First-principles data

MnAlTi5TaO16 (space group P2); r2SCAN+U (remark: the magnetic order is undecided); largest site-resolved magnetic moment 2.60 μB; volume magnetization μ_0M 0.14 T; ferromagnetic stabilization energy relative to the lowest competing magnetic order -1 meV per magnetic atom
ordered Ba0.5Ca0.5Te (space group P63/mmc); r2SCAN+rVV10; shear modulus μ 21 GPa; Young's modulus 52 GPa
Pd2CuAg (space group P4/mmm); r2SCAN+rVV10; compression modulus 164 GPa
Pd4HgSb12 (space group Im-3), (110) surface; r2SCAN+rVV10; E_surf 0.75 J m-2
roquesite (copper indium sulfide); HSE06 hybrid DFT; computed electronic band gap 1.22 eV; vs experimental value: band gap 1.53 eV (chalcopyrite, single crystal, 300 K, spectroscopic ellipsometry)
NbTeSeBr2 (space group P-1); r2SCAN+D4; formation energy per atom -0.81 eV atom⁻¹
PdGe2Te2I2Br2 (space group P-3m1); HSE06 hybrid DFT; computed E_g (direct) 0.63 eV; computed energy gap including spin-orbit interaction 0.31 eV
sodium orthoantimonate (Na3SbO4) (space group P2/c); r2SCAN+rVV10; atomic volume 12.0 Å³/atom; vs experimental value: volume 12.21 Å³/atom (diffraction)